Computed values

According to r2SCAN, Sr3La3P3TeSe2 (Cm) has a static k value of 18.2. At the r2SCAN level, CsAuSe2O8 (P-1) shows a static k value of 6.0. According to r2SCAN, Mg₂BeHgZn₂Te₆ (C2) (strained +4.5% in shear between [100] and [010]) has a static k value of 10.7. At the r2SCAN level, Cs₂PdH₄ (P4₂/mnm) shows a static k value of 5.8. At the PBEsol level, RaMgAsH (P3m1) shows a static k value of 15.2. At the PBEsol level, SrNiF₆ (R3̄m) (under biaxial strain of -4.5% in the (112̄0) plane, other dimensions fixed) shows a static k value of 8.6. At the PBEsol level, CsY₂TlTe₄ (P6̄m2) shows a static k value of 16.1. At the PBEsol level, CaMg₃Sb₂N₆ (P1) shows a static k value of 10.3. At the PBEsol level, VBiO₅ (C2/c) (-0.75% isotropic strain within the (001) plane) (remark: doubtful) shows a static k value of 14.1. According to r2SCAN, HfThCl8 (I-4m2) has a static k value of 14.2. At the r2SCAN level, CsI2 (C2/m) (+2.25% shear strain between [010] and [100]) shows a static k value of 11.2. According to PBEsol, chalcopyrite CuAlSe₂ (-2% isotropic strain within the (100) plane) (remark: doubtful) has a static k value of 10.1. Measurements on unstrained CuAlSe2 (I-42d) find a static permittivity of 8.28 (in the basal plane, polarised infrared reflectivity). At the r2SCAN level, ordered Mg₀.₂₅Cd₀.₂₅Zn₀.₅S (Amm2) shows a static k value of 8.1. At the PBEsol level, MgCdZn2Te4 (P-42m) (remark: doubtful) shows a static k value of 10.7. At the r2SCAN level, elpasolite K₂LiAlH₆ (at 4.5 GPa) shows a static k value of 7.3. At the PBEsol level, CdHe₂HfF₆ (Fm3̄m) shows a static k value of 5.8. At the r2SCAN+D3(BJ) level, RaMgPH (P3m1) (+0.5% isotropic strain within the (0001) plane) shows a static k value of 13.8. At the PBEsol level, Mg₂CdZn₃O₆ (P3m1) (+1.6% isotropic strain within the (101̄0) plane) (remark: doubtful) shows a static k value of 23.3. At the PBEsol level, KLiCdS₂ (P3m1) shows a static k value of 8.7. At the r2SCAN level, Rb₂LiGaF₆ (Fm3̄m) shows a static k value of 9.0. At the r2SCAN level, Al₄SiO₈ (C2/m) shows a static k value of 8.4. At the r2SCAN level, zinc-blende AlP shows a static k value of 9.5. Experimentally, it has a static permittivity of 9.8 (zincblende). At the PBEsol level, CrVO4-type InVO₄ (+1.6% [100] uniaxial strain, lateral dimensions fixed) shows a static k value of 9.6. According to PBEsol, SrYCuSe₃ (Cmcm) (remark: doubtful) has a static k value of 16.5.